Simulation summary

Compound; Space group; System; Method; Result; measured
γ-Zn3(PO4)2; -; -; DFT (r2SCAN); average volume per atom 12.3 Å^3/atom; Zn3(PO4)2 (C2/c): volume = 12.80 Å³/atom (diffraction)
Cu2Zn3(AsO4)4; P1; -; perturbation theory (r2SCAN+U); AMSET input high-frequency relative permittivity 5.0; -
Nb10C7; C2/m; (151) surface plane; DFT (r2SCAN); electron work function 3.75 eV; -
BaPo; Fm-3m; -; DFT (r2SCAN); enthalpy of formation -1.88 eV atom⁻¹; -
CaAl2O4; P21/c; -; DFT (r2SCAN); "modulus of rigidity 49 GPa; Young's modulus (Y) 124 GPa"; -
Ca2Pd2Pb; Immm; -; DFT (r2SCAN); "ρ_calc 7.08 g/cm3; cohesive energy 3.75 eV atom⁻¹; total DOS at the Fermi energy 0.455 per eV per atom"; -
hexagonal YGaO3; P63cm; -; HSE06, on the structure from r2SCAN; ion-clamped dielectric constant from the HSE06 hybrid functional 3.70; -
diopside (CaMgSi2O6); C2/c; -; Boltzmann equation in r2SCAN; "off-diagonal share of the lattice thermal conductivity at 300 K from r2SCAN Boltzmann transport 7.13 %; κ_L anisotropy (max/min) at 300 K from the r²SCAN phonon BTE 1.76; lattice thermal conductivity along the least conductive direction at 300 K (BTE, r2SCAN) 5.95 W m-1 K-1; mode-averaged phonon linewidth normalized by frequency at 300 K with the r2SCAN meta-GGA 1.2 %; average κ_L at 300 K (BTE, r2SCAN) 7.74 W m-1 K-1"; thermal conductivity = 4.96 W/(m K) (diopside, 298 K)